Within PBEsol, HfZn in Pm-3m is found to have a cell volume per atom of 17.2 Å^3/atom.

trigonal In3Ga5N8 in P3m1 was studied in PBE, where its cell volume per atom equals 13.3 Å^3/atom.

trigonal Ga3InSe2S2 in P3m1 (under 2 GPa pressure) was studied in PET-OMAD-S+D3(BJ) (machine-learned potential), where its cell volume per atom equals 21.7 Å^3/atom.

In2Ga5N7 in I-4m2 (-0.8% biaxial strain in the (001) plane) was studied in PBEsol, where its cell volume per atom equals 12.4 Å^3/atom.

rhombohedral Cs2FCl in R-3m ((0001) biaxial strain, ε = -1.2%) was studied in PBE+D3, where its cell volume per atom equals 35.6 Å^3/atom.

Within revTPSS, trigonal AlInSb2 in P3m1 is found to have a cell volume per atom of 32.1 Å^3/atom.

rhombohedral GeSb2S4 in R-3m was studied in PBEsol, where its cell volume per atom equals 21.8 Å^3/atom.

Within PET-OMAD-S (machine-learned potential), tetragonal Ni3CoSi8 in P4/mmm ((001) biaxial strain, ε = -1%) is found to have a cell volume per atom of 12.7 Å^3/atom.

Within PET-OMat-S (machine-learned potential), tetragonal GaBP2 in P-4m2 is found to have a cell volume per atom of 15.9 Å^3/atom.

Within PBEsol, rhombohedral ZnAg2Li4Ge in R3m is found to have a cell volume per atom of 14.8 Å^3/atom.

Within SevenNet-l3i5 (machine-learned potential), orthorhombic Na2HOI in Pnma is found to have a cell volume per atom of 25.2 Å^3/atom.

orthorhombic Al3InAu2 in Fmm2 was studied in PBEsol, where its cell volume per atom equals 18.3 Å^3/atom.

hexagonal Ge3Si in P-6m2 ([0001] axis strained uniaxially by -2%) was studied in LDA, where its cell volume per atom equals 21.5 Å^3/atom.

LaAs3O8 in Cm (at 3 GPa) was studied in LDA, where its cell volume per atom equals 11.0 Å^3/atom.

rhombohedral YNaS2 in R-3m was studied in LDA, where its cell volume per atom equals 21.2 Å^3/atom. In the lab, YNaS2 (R-3m) shows a volume of 22.49 Å³/atom (302 K, diffraction).

Within GFN1-xTB (tight binding), rhombohedral AlInPAs in R3m is found to have a cell volume per atom of 23.6 Å^3/atom.

orthorhombic CoFeB in Ima2 ((001) biaxial strain, ε = +1.5%) was studied in MACE-MPA-0 (machine-learned potential), where its cell volume per atom equals 9.0 Å^3/atom.

cubic Mn in Im-3m was studied in PBE (remark: not the ground state), where its cell volume per atom equals 10.9 Å^3/atom. As measured, Mn (I-43m) has a volume of 12.21 Å³/atom (298 K, diffraction).

In2GaPSb2 in C2/m was studied in PBE, where its cell volume per atom equals 27.0 Å^3/atom.

Within PET-OMat-S (machine-learned potential), tetragonal Sn2Cu2Th in P4/nmm is found to have a cell volume per atom of 21.0 Å^3/atom.

wurtzite BN ([11-20] axis strained uniaxially by +3%) was studied in PBEsol, where its cell volume per atom equals 6.0 Å^3/atom. In the lab, unstrained BN (F-43m) shows a volume of 5.91 Å³/atom (diffraction).

tetragonal ZrNbPb2O6 in P4/mmm was studied in PBE, where its cell volume per atom equals 14.2 Å^3/atom.

Within PET-OMAD-S+D3(BJ) (machine-learned potential), CaMgNH in I41md is found to have a cell volume per atom of 12.6 Å^3/atom.

Within SevenNet-l3i5+D3(BJ) (machine-learned potential), trigonal MgHgS2 in P3m1 is found to have a cell volume per atom of 24.1 Å^3/atom.

orthorhombic PtZrSi2 in Pmn2_1 ((001) biaxial strain, ε = +2.4%) was studied in PBEsol, where its cell volume per atom equals 15.9 Å^3/atom.

Within CHGNet 0.3.0 (machine-learned potential), rhombohedral MoTi2ZrN4 in R3m (under 3 GPa pressure) is found to have a cell volume per atom of 10.3 Å^3/atom.

In3Li5O4 in C2/m was studied in vdW-DF-cx, where its cell volume per atom equals 15.2 Å^3/atom.

Within r2SCAN, trigonal IrPbPAs in P3m1 ((0001) biaxial strain, ε = -2%) is found to have a cell volume per atom of 24.2 Å^3/atom.

Within r2SCAN, orthorhombic GeSiO4 in Cmmm ([100] axis strained uniaxially by -1.2%) is found to have a cell volume per atom of 8.5 Å^3/atom.

Within PBE, Ge5S4Se in I4/mmm is found to have a cell volume per atom of 21.1 Å^3/atom.

Within PBEsol, Cd5HgSe3Te3 in Cm (+0.5% uniaxial strain along [100]) is found to have a cell volume per atom of 31.3 Å^3/atom.

Hg2Mg5S6Te in R3m was studied in PBEsol, where its cell volume per atom equals 24.7 Å^3/atom.